Computed values

compound  symmetry  case  measured  theory  remark  mean atomic volume [Å³ per atom]
IrMg3O6  R-3, No. 148  -2% biaxial strain parallel to (0001)  -  MACE-MPA-0 (machine-learned potential)  -  11
hcp argon  P6_3/mmc, No. 194  -  -  rVV10  doubtful: two programs disagree under rVV10  35
ScAuTe2  R-3m  -  -  SG4  -  25
I6In2Sn  R3, No. 146  -  -  HSE06+D3  -  46
Br2Cl4CsRb  R-3m, No. 166  -  -  PET-MAD-S 1.6 (machine-learned potential)  -  32
orthorhombic yttrium monoaluminate  -  +0.5% biaxial strain parallel to (001)  unstrained YAlO3 (P63/mmc): volume = 12.34 Å³/atom (diffraction)  r2SCAN  -  10
AlGa2Te4  C2, No. 5  -  -  PBEsol  doubtful: the cells may differ in a second way, such as a distortion that only some of them made, so their differences needn't come from the stated change  30
NbS2Se4Sn2  P3m1, No. 156  -  -  rev-vdW-DF2  -  23
AlMn3Ta2  Cmmm, No. 65  -1.2% biaxial strain parallel to (001)  -  PBEsol  -  13
Pt8Rh  I4/mmm, No. 139  -1.5% uniaxial deformation along [001]  -  HSE06  -  15
InN8ScY6  P2/m, No. 10  +0.8% uniaxial deformation along [100]  -  PBEsol  -  14
La4Te3  R-3m, No. 166  -  -  r2SCAN  -  36
CrSi6V2  C222, No. 21  -  -  BEEF-vdW  -  12
N6S2TeTi6  P-31m, No. 162  -  -  mBEEF  -  13
As2CuIn3S2  P-4m2, No. 115  -  -  BEEF-vdW  -  26
Ge3NiPdRu2Si  Cm, No. 8  -  -  r2SCAN  -  14